compound  symmetry  case  functional  remark  formation energy [eV/atom]  observed
In₃AlGa₂Se₆  -  isolated sheet  DFT (PBEsol)  -  -0.53  -
orthorhombic germanium selenide  -  -  r²SCAN+rVV10  doubtful: it includes the strain energy of another functional's geometry  -0.21  formation enthalpy = -50.3 kJ/mol (298.15 K, fluorine combustion calorimetry)
Al₂CO (aluminum monoxycarbide)  P-6m2  -  r2SCAN meta-GGA  doubtful: it includes the strain energy of another functional's geometry  -1.42  -
rock-salt sodium bromide  Fm-3m  -  DFT (PBE)  -  -1.66  formation enthalpy = -361 kJ/mol (compiled standard enthalpy)
GaAlO₃  Cm  -  SevenNet-0+D3(BJ) (machine-learned potential)  -  -2.53  -
GeBi₂SeTe₃  R3m  isolated sheet, 1 layer  PET-MAD-S 1.6 (machine-learned potential)  doubtful: it includes the strain energy of another functional's geometry  -0.24  -
PdCuGe₄  R-3m  -  r²SCAN+rVV10  -  0.02  -
Na3ClI2  P-3m1  -  BLYP  doubtful: it includes the strain energy of another functional's geometry  -1.62  -